According to r2SCAN, a GeHInSr(01-11) slab (P3m1, no. 156) (remark: may be polar) has a surface energy of 0.82 J m⁻². According to r2SCAN, C2SiV5 (Immm, no. 71) has an E_f of -0.53 eV/atom. At the r2SCAN+rVV10 level, a Va_Mg⁰ center in AgAlMg2Se4 (Pmn21, no. 31) (Mg-rich chemical potentials) shows a formation energy of 5.18 eV. At the r2SCAN level, Al2Ir2La (P4/nmm, no. 129) shows an E_f of -0.97 eV/atom. At the HSE06 level, CuIn2LiSe4 (I-4, no. 82) shows a computed E_g^dir of 1.56 eV and a computed fundamental gap including spin–orbit effects of 1.47 eV. When CuIn2LiSe4 (alloy, I-42d) is measured, the band gap is 1.5 eV. At the r2SCAN+D4 level, a diyttrium carbide electride(0001) slab (R-3m, no. 166) shows an E_vac − E_F of 3.55 eV. Measurements on Y2C (R-3m) find a work function of 2.9 eV (polycrystal, photoelectron spectroscopy). At the r2SCAN level, Mn2MoP12 (C2/c, no. 15) shows a net magnetic moment μ of 0.00 Bohr magnetons per atom. According to r2SCANh, BeCu2GeS4 (I-4, no. 82) has an average volume per atom of 17.1 Å3/atom. At the the study of doping limits (r2SCAN+rVV10, against HSE06's band edges) level, K3Rb3Se13Sn3Zn4 (R3m, no. 160) shows an E_C − E_F at the n-type doping limit of 0.55 eV, a p-type doping limit relative to the valence band maximum of 0.29 eV and a minimum of the electron and hole doping limits of 0.29 eV. According to RPBE, a Sb4Ta5(110) slab (I4/m, no. 87) has a RPBE adsorption energy of CO of -1.27 eV. At the r2SCAN+rVV10, against HSE06's band edges level, an Al_i center in SeTe (P1, no. 1) shows a trap depth of the deepest defect level, relative to the nearest band edge of 0.43 eV. According to r2SCANh, Bi15O40ScZr8 (P1, no. 1) has a computed fundamental gap including spin–orbit effects of 2.87 eV, a crystallographic density D_x of 8.90 g/cm3 and a decomposition energy (negative if stable) of 66 meV per atom. According to r2SCAN, a CMo2PrSi2(001) slab (P4/mmm, no. 123) has an adsorption energy E_ads of H at the r2SCAN level of -0.49 eV, an E_ads of OH (r2SCAN) of -1.554 eV and a r2SCAN adsorption energy of H relative to that of OH of 1.07 eV. According to r2SCAN, Ti2AsTe2 (R-3m) has a shear modulus G of 20 GPa and an elastic modulus (E) of 51 GPa. According to r2SCAN0, O16SbSrZr7 (P1, no. 1) has a computed E_g^dir of 3.51 eV, a crystallographic density D_x of 5.74 g/cm3 and a decomposition energy (negative if stable) of 107 meV per atom. According to r2SCAN, a Bi2CaZn(102) slab (P4/nmm, no. 129) has a ΔE_ads of undissociated H2 at the r²SCAN level of -0.13 eV.